First-principles data

* GeS, sheet, +0.5% biaxial strain in its plane: GGA-PBEsol theoretical electronic band gap 1.36 eV
* ordered InGa₀.₅Al₀.₅Se₃ in No. 146, uniaxial strain ε = +2.25% along [0001]: GGA-PBEsol energy relative to the unstrained structure 3.049 meV per atom, uniaxial stress (tension positive) 1.932 GPa
* RuCo in No. 156: WC net magnetization 0.59 μB/atom
* alpha-Li₃Sb: GGA-PBEsol cell volume per atom 19.3 Å³ per atom; vs observed: volume 19.88 Å³/atom (diffraction)
* Ag2ClBr in P3m1: GGA-PBEsol E_f -0.38 eV/atom
* Ge2SbGaTe5 in P3m1, +2.4% biaxial strain in the (0001) plane: rev-vdW-DF2 (remark: doubtful: the k-mesh, or the interpolation on it, may be too coarse) DOS near EF (about ±0.2 eV) 0.233 states/eV per atom
* RuCoSnAl in No. 99: revPBE theoretical electronic band gap 0.00 eV
* PbSnO₃ in No. 99: MACE-MPA-0 (machine-learned potential) cell volume per atom 14.3 Å³ per atom; vs observed: PbSnO3 (Fd-3m): volume 15.39 Å³/atom (diffraction)
* CaPb2Ti3O9 in P4mm: GGA-PBEsol average electron effective mass 0.72 m_e
* YInN₂ in No. 123: rSCAN (remark: doubtful) DOS near EF (about ±0.2 eV) 0.009 states/eV per atom
* Ba₂ZrRuO₆ in No. 225, biaxially strained by -1% in the (001) plane: GGA-PBEsol net magnetization 0.20 μB/atom
* PbSc₂ZrO₆ in No. 155, pressure: 8 GPa: GGA-PBEsol cell volume per atom 12.0 Å³ per atom
* Pt₃Cd₃Pb₂ in No. 25: GGA-PBEsol (remark: doubtful) DOS near EF (about ±0.2 eV) 0.363 states/eV per atom
* Cu₄SnAs in No. 99: MACE-MPA-0 (machine-learned potential) minimum optical phonon frequency ω_min at the Γ point (imaginary modes negative) 66.98 1/cm
* LaNbO₄ in No. 115: mBJ directional harmonic mean hole mass ⟨1/mh*⟩⁻¹ 7.779 m_e
* CuSnO₂ in No. 99, pressure: 2 GPa: r2SCAN+D3(BJ) cell volume per atom 14.7 Å³ per atom